Computed values

zinc blende gallium nitride by rev-vdW-DF2 -> volume per atom 11.8 Å³/atom; vs experiment: GaN (P63mc): volume 11.52 Å³/atom (diffraction)
MnO$_{8}$Sr$_{3}$V (R3m, rhombohedral), neutral Sr vacancy defect (site 1 of 3), 26-atom cell by GGA-PBE -> net spin magnetic moment per cell 2.078 μ_B, largest atomic spin magnetic moment 0.834 μ_B
L12 In$_{3}$Sc, (111) surface plane, 5.1 Å film by r²SCAN (remark: doubtful: it includes the strain energy of another functional's geometry) -> specific surface energy 0.74 J m-2
Pt$_{2}$S$_{3}$Tl (P$\bar{3}$m1, trigonal), Pb on the Tl site, 1 in 6 by GGA-PBE (remark: doubtful) -> substitution energy E$_{sub}$ 0.66 eV
AgAl$_{6}$ (R$\bar{3}$, rhombohedral), (11$\bar{2}$0) surface plane, 11.3 Å film by PET-MAD-S 1.6 (machine-learned potential) -> specific surface energy 1.09 J m-2
C$_{2}$SiZr (R3m, rhombohedral) by SevenNet-0 (machine-learned potential) (remark: doubtful: the cell is unstable against strain in DFT) -> polycrystalline shear modulus in the Voigt-Reuss-Hill approximation 55.72 GPa, aggregate Young's modulus Y (VRH) 151.2 GPa, C$_{11}$ 294.6 GPa, C$_{12}$ 132.6 GPa, C$_{13}$ 115.5 GPa, C$_{33}$ 266.9 GPa
Ti3CN2 (Immm), neutral Ti vacancy (site 1 of 2), 30-atom cell by GGA-PBEsol -> average nearest-neighbor outward relaxation at the defect site 0.071 angstrom, largest displacement magnitude among host-lattice atoms 0.096 angstrom
Pd$_{3}$Zn (P6$_{3}$/mmc, hexagonal), (0001) surface plane, 4.5 Å film by PET-MAD-S 1.6 (machine-learned potential) -> specific surface energy 1.42 J m-2
Co$_{2}$S$_{4}$Zn (Fd$\bar{3}$m, cubic), neutral interstitial F, 28-atom cell, from the pure elements by revPBE (remark: doubtful: it includes the strain energy of another functional's geometry) -> formation energy E$_{f}$ 0.55 eV
AsKMg (P4/nmm, tetragonal), (100) surface plane, 4.6 Å film by HSE06@PBE -> ionization potential (IP) 3.13 eV
Ni$_{3}$Pt (C2/c, monoclinic), (001) surface plane, 7.3 Å film by GGA-PBE -> specific surface energy 2.06 J m-2
Cu2As (P4/nmm) by PET-MAD-S 1.6 (machine-learned potential) -> volume per atom 13.9 Å³/atom; vs experiment: volume 14.21 Å³/atom (diffraction)